Computed values

Q: What does HISS give for C34H20F4O2 in P-1 (remark: doubtful)?
A: The average electron effective mass is 3.12 mₑ.

Q: What does DFT-r2SCAN give for Ga4BAs3Sb2 in Cm?
A: The average electron effective mass is 0.20 mₑ.

Q: What does TASK give for IBr3 in P-1 (remark: doubtful)?
A: The average electron effective mass is 0.66 mₑ.

Q: What does DFT (LDA) give for InAl5P2As4 in P3m1 (1.5 GPa)?
A: The average electron effective mass is 0.33 mₑ.

Task: estimate the DFT-PBEsol result for CsRbNaYCl6 in F-43m.
Answer: average electron effective mass 1.38 mₑ

Q: What does GLLB-SC give for CS2 in R-3m (remark: doubtful)?
A: The average electron effective mass is 2.18 mₑ.

Q: What does r2SCAN+D3(BJ) give for Bi2Sb2STe5 in R3m?
A: The average electron effective mass is 0.24 mₑ.

Q: What does DFT-HSE06 give for Al7P4Sb3 in R3 (-1% biaxial strain in the (11-20) plane) (remark: doubtful)?
A: The average electron effective mass is 0.31 mₑ.

Q: What does DFT-r2SCAN give for Ga2F3 in C2/m (4 GPa)?
A: The average electron effective mass is 0.59 mₑ.

Task: estimate the DFT-PBEsol result for Tl2Al2Se3S in Pm.
Answer: average electron effective mass 0.40 mₑ

Task: estimate the DFT-PBEsol result for TiHf2S3Se3 in R3 (remark: doubtful: the gap is so narrow that the bands may be inverted).
Answer: average electron effective mass 0.59 mₑ

Task: estimate the r2SCAN+D3(BJ) result for antimony pentafluoride (SbF5) in I4/m.
Answer: average electron effective mass 0.81 mₑ

Task: estimate the TASK result for Al6Se5S in P3m1 (2 GPa) (remark: doubtful).
Answer: average electron effective mass 0.48 mₑ

Q: What does DFT-r2SCAN give for Y2Al3InN6 in P1?
A: The average electron effective mass is 0.32 mₑ.

Task: estimate the DFT-r2SCAN result for ZnGa2GeO6 in R3.
Answer: average electron effective mass 0.25 mₑ

Q: What does PBEsol+D3(BJ) give for C17H22B10 in P-1 (remark: doubtful)?
A: The average electron effective mass is 6.14 mₑ.

Q: What does DFT-HSE06 give for ZnHgSSe in P3m1?
A: The average electron effective mass is 0.10 mₑ.

Task: estimate the DFT (LDA) result for C12H16CdN2S8 in C2/m.
Answer: average electron effective mass 1.54 mₑ

Task: estimate the r2SCAN+rVV10 result for La4PtO8 in Cmmm.
Answer: average electron effective mass 0.58 mₑ

Task: estimate the mTASK result for WMoO6 in R3m (-1% (0001) biaxial strain).
Answer: average electron effective mass 0.81 mₑ

As measured, MoSe2 (1H monolayer, P63/mmc) has an electron mass of 0.8 m_e (monolayer, temperature dependence of Shubnikov-de Haas oscillation amplitude).
Task: estimate the rev-vdW-DF2 result for molybdenum diselenide (MoSe2) in P-6m2.
Answer: average electron effective mass 0.66 mₑ

Q: What does DFT-PBEsol give for Sr4MgZnSb4 in Cm (+1.5% (001) biaxial strain)?
A: The average electron effective mass is 0.29 mₑ.

Q: What does HISS+SOC give for C7H8O2Te in P-1 (at 2 GPa)?
A: The average electron effective mass is 1.61 mₑ.

Task: estimate the PBEsol+D3(BJ) result for CdBi2S4 in R-3m (uniaxially strained by +0.75% along [1-100]).
Answer: average electron effective mass 0.17 mₑ

Q: What does DFT-r2SCAN give for In2Al5P5As2 in R3m?
A: The average electron effective mass is 0.36 mₑ.

Q: What does r2SCAN+D3(BJ) give for C13H10N4Te5 in C2 (remark: doubtful)?
A: The average electron effective mass is 3.79 mₑ.

Task: estimate the rev-vdW-DF2 result for PS3F in Pc.
Answer: average electron effective mass 1.42 mₑ

Q: What does PBEsol+D3(BJ) give for magnesium sesquicarbide (Mg2C3) in Pnnm (12 GPa)?
A: The average electron effective mass is 0.43 mₑ.

Q: What does DFT (LDA) give for SrPtH4 in Immm (+1.12% shear strain between [001] and [100])?
A: The average electron effective mass is 0.25 mₑ.

Task: estimate the r2SCAN+SOC result for tetragonal lead titanate in P4mm ([110], [001] shear strain component = +2.25%) (remark: doubtful).
Answer: average electron effective mass 1.02 mₑ

Task: estimate the DFT-r2SCAN result for AgAlTe2 in I-42d (+3% biaxial strain in the (100) plane).
Answer: average electron effective mass 0.14 mₑ

Q: What does TASK give for CdH12TeO9 in R3 (remark: doubtful)?
A: The average electron effective mass is 2.46 mₑ.